## Bi2S2Se (No. 166), 2D form, 2 monolayers
TASK results
calculated smallest direct gap: 1.930 eV

## MgPb2S2Se (No. 156), (11-20) surface plane, 10.1 Å thick layer
WC results
calculated smallest direct gap: 0.869 eV

## BaVAsO6 (No. 149), (11-20) surface plane, 5.0 Å thick layer
GGA-PBEsol results
calculated smallest direct gap: 2.900 eV

## K2TlPO4 (No. 44), (100) surface plane, 11.3 Å thick layer
HISS results
calculated smallest direct gap: 5.135 eV

## SrNiTeO6 (No. 149), (11-20) surface plane, 7.5 Å thick layer
r2SCAN+rVV10 results
remark: doubtful: the cells may be in different spin or electronic states, so their differences needn't come from the stated change
calculated smallest direct gap: 0.441 eV

## Ca2MgSe3 (Immm), (100) surface, 6.1 Å film
GGA-PBEsol results
calculated smallest direct gap: 0.430 eV

## MgBe2Zn2S5 (R3m), (11-20) surface, 7.3 Å film
HSE results
calculated smallest direct gap: 4.157 eV

## GeSe (No. 166), 2D form, 3 monolayers
r2SCAN+rVV10 results
calculated smallest direct gap: 0.949 eV
measured: GeSe (Pnma): smallest direct gap = 1.52 eV (nanostructure, 4 layers, diffuse reflectance)

## Sr2MgSb2 (No. 36), (010) surface plane, 8.8 Å thick layer
HSEsol results
calculated smallest direct gap: 1.342 eV

## CdHgZn3Se5 (No. 44), (100) surface plane, 6.2 Å thick layer
GGA-PBEsol results
calculated smallest direct gap: 1.200 eV

## Ba2CdAsBi (No. 36), (110) surface plane, 9.1 Å thick layer
HSE results
calculated smallest direct gap: 0.963 eV

## ZnSiO3 (No. 160), (11-20) surface plane, 9.4 Å thick layer
HSE results
calculated smallest direct gap: 4.811 eV

## PtBiSe (No. 198), (001) surface plane, 6.4 Å thick layer
HISS results
calculated smallest direct gap: 0.871 eV

## Rb2TlBr3 (No. 71), (001) surface plane, 14.3 Å thick layer
TASK results
remark: doubtful
calculated smallest direct gap: 5.577 eV

## CdGa2GeO6 (No. 15), (001) surface plane, 7.9 Å thick layer
vdW-DF2 results
calculated smallest direct gap: 1.121 eV

## LiVF6 (No. 12), (100) surface plane, 11.3 Å thick layer
EV93 results
calculated smallest direct gap: 2.908 eV

## Cd4ZnSeTe4 (No. 160), (11-20) surface plane, 8.9 Å thick layer
r²SCAN results
calculated smallest direct gap: 1.808 eV

## W2S3Te (No. 12), 2D form, 1-layer slab
rVV10 results
calculated smallest direct gap: 1.541 eV

## CaI2 (No. 166), 2D form, 4 monolayers
HSEsol results
calculated smallest direct gap: 5.237 eV

## In3GaAl2N6 (C2), (100) surface, 9.9 Å film
r²SCAN results
calculated smallest direct gap: 1.308 eV

## HgP2 (P43212), (001) surface, 14.7 Å film
HISS results
calculated smallest direct gap: 2.392 eV

## K2PtSb2 (No. 63)
HSE results
calculated smallest direct gap: 1.169 eV

## MgTe (No. 166)
HSE06+D3 results
calculated smallest direct gap: 3.012 eV
measured: MgTe (F-43m): band gap = 3.5 eV (quoted in the Experimental column of Table 1)

## Cu2CdGeSSe3 (No. 8), (010) surface plane, 12.0 Å thick layer
GGA-PBEsol results
calculated smallest direct gap: 0.633 eV

## In6P5As (No. 5), (100) surface plane, 6.3 Å thick layer
HSE results
calculated smallest direct gap: 1.150 eV

## ThOHCl (No. 166)
HSE06+D3(BJ) results
calculated smallest direct gap: 5.499 eV
hole mass (harmonic mean over directions): 0.919 m_e

## half-Heusler HfRhAs
HSE results
calculated smallest direct gap: 1.014 eV

## Ag2SnTe3 (No. 36)
DFT-LDA results
remark: doubtful: the gap is so narrow that the bands may be crossed or inverted
calculated smallest direct gap: 0.058 eV

## MgCd2ZnS4 (No. 160), (11-20) surface plane, 4.0 Å thick layer
HISS results
calculated smallest direct gap: 3.724 eV

## SrCa8Bi6 (No. 148)
HISS+SOC results
calculated smallest direct gap: 0.875 eV
hole mass (harmonic mean over directions): 0.178 m_e

## CdS (No. 136), (110) surface plane, 17.5 Å thick layer
HSE results
calculated smallest direct gap: 0.571 eV
measured: bulk CdS (P63mc): band gap = 2.4 eV (295 K)

## HgZn2S2Se (R3m)
r2SCAN+D3(BJ) results
calculated smallest direct gap: 0.524 eV